First-principles data

[rSCAN] MoReSe4 (Cm), sheet, 2 layers: computed E_gap = 0.00 eV
[HSE06@PBE] cerussite (CO3Pb) (Pnma), (001) slab, d_slab = 4.3 Å: computed E_gap = 4.85 eV [observed: bulk CO3Pb (Pnma): band gap 4.4 eV]
[HSE06@PBE] H2KNa, slab model of the (110) surface, ~10 Å slab cut parallel to {100} of the cubic parent structure, with Tl occupying the outermost K sites: computed E_gap = 2.19 eV
[r2SCAN+rVV10] BiCuOTe (P4/nmm), (100) slab, d_slab = 6.0 Å: computed E_gap = 0.00 eV [observed: bulk BiCuOTe (P4/nmm): band gap 0.4 eV (optical measurement)]
[DFT-LDA] MnBi2P2I2 (R-3m), sheet, 2 layers: computed E_gap = 0.00 eV
[DFT-LDA] S3Se5V2Zr2, 2D sheet: computed E_gap = 0.00 eV
[HSEsol] PtSiTi (F-43m): computed E_gap = 1.67 eV
[PBE0@PBE] BrCl2In4N3 (Cm): computed E_gap = 1.09 eV
[GGA-PBEsol] MnS (Fm-3m), (001) surface, 7.4 Å film (remark: not the ground state): computed E_gap = 0.00 eV
[rSCAN] monoclinic AlGaO3 (C2/m), (100) slab, d_slab = 11.7 Å: computed E_gap = 3.87 eV [observed: AlGaO3 (alloy, R-3c): band gap 6.45 eV (film, XPS energy-loss onset)]
[r2SCAN meta-GGA] MoN2Ti, slab model of the (10-10) surface, around 7 angstroms thick, outermost nitrogen swapped out for arsenic: computed E_gap = 0.00 eV
[HSE06 hybrid DFT] Mg2S3Sn (Immm): computed E_gap = 1.42 eV
[HSE06@PBE] As2O3 (Fdd2), sheet, 1 layer: computed E_gap = 5.34 eV [observed: bulk As2O3 (phase not stated): band gap 4.0 eV]
[r2SCAN meta-GGA] NbMoS4 (Cm), sheet, 2 layers: computed E_gap = 0.00 eV
[SCAN] GeO8SiSn2 (Cmm2), (010) slab, d_slab = 9.6 Å: computed E_gap = 1.10 eV
[GFN1-xTB (tight binding)] GeC (P-6m2): computed E_gap = 1.05 eV
[LDA (VWN)] 1T-Se2Ti, 2D sheet, N = 5 layers: computed E_gap = 0.00 eV [observed: Se2Ti (normal phase, 3 trilayers, P-3m1): band gap 0.04 eV (few layers, film, 3 layers, 300 K, ARPES lineshape fitting)]
[GLLB-SC] MoSeTe (P-3m1), 2D sheet, 1-layer: computed E_gap = 1.95 eV
[GGA-PBE] ZnCuCo4S8 (F-43m): computed E_gap = 0.00 eV
[HSE06 hybrid DFT] BiScTe3 (Cm): computed E_gap = 0.91 eV
[HSE06@PBE] CaGeLi2O4 (I-42m), (100) slab, d_slab = 7.7 Å: computed E_gap = 5.17 eV
[LDA (VWN)] S4SnZr (C2/m), 2D sheet, N = 2 layers (remark: doubtful: the gap is so narrow that the bands may be crossed or inverted): computed E_gap = 0.11 eV
[DFT-LDA] InGaS2 (R3m): computed E_gap = 0.81 eV
[GW (G₀W₀@PBE)] galena (PbS): computed E_gap = 0.77 eV [observed: band gap 0.42 eV (NaCl type)]
[GGA-PBE] IrPt, slab model of the (010) surface, around 8 angstroms thick, outermost iridium swapped out for nickel: computed E_gap = 0.00 eV
[vdW-DF-cx] Hf3SSe2Te3 (Cm): computed E_gap = 0.00 eV
[HSE06@PBE] S3Sb4Se3 (Pmc21), 2D sheet, N = 2 layers: computed E_gap = 1.33 eV [observed: S3Sb4Se3 (alloy, Pnma): band gap 1.33 eV (nanostructure, optical absorption)]
[HSE06 hybrid DFT] IrPtSi2, slab model of the (100) surface, ca. 7 Å thick, in the ordered crystal's own setting, outermost Ir sites occupied by Ni: computed E_gap = 0.00 eV
[GW (G₀W₀@PBE)] Al4As2PSb (Pm): computed E_gap = 1.39 eV
[HSEsol] PtS2SeSnTe, 2D sheet: computed E_gap = 0.81 eV
[WC] KAu4SnGe (Ima2): computed E_gap = 0.00 eV
[r2SCAN+rVV10] NbS2Te2W (Cm): computed E_gap = 0.00 eV